First-principles data

K2Na2InAl3Bi4Sb12 (space group Pm) was studied in r²SCAN+rVV10, where its shear modulus equals 15 GPa and its E equals 38 GPa.

Within DFT (r2SCAN), LiCo2 (space group Fd-3m) is found to have a crystallographic density D_x of 5.51 g/cm^3, a formation energy with respect to competing phases of 199 meV per atom, a cohesive energy of the solid of 3.46 eV atom⁻¹ and a total density of states (TDOS) at E_F of 0.67 per eV per atom.

In the lab, GeTe (Fm-3m) shows a volume of 27.16 Å³/atom (diffraction). orthorhombic germanium monotelluride was studied in r²SCAN+rVV10, where its volume per atom equals 26.7 Å³ per atom.

BeSnP2 (space group P3m1) was studied in DFT (r2SCAN), where its volume per atom equals 18.4 Å³ per atom.

In experiments on Zr (P6/mmm), the band gap is 0 eV (ω, a metal, no gap). ω-zirconium (space group P6/mmm) was studied in r²SCAN+D4, where its theoretical band gap equals 0.00 eV.

Within r²SCAN+rVV10, Bi6Sn4Te5 (space group P-3m1) is found to have a magnetic moment per atom of 0.00 Bohr magnetons per atom.

Within hybrid DFT (HSE06), half-Heusler HfCoSb is found to have a theoretical minimum direct band gap of 2.49 eV.

AIS (AgInS2) (space group P3m1) was studied in DFT (r2SCAN), where its magnetic moment per atom equals 0.00 Bohr magnetons per atom.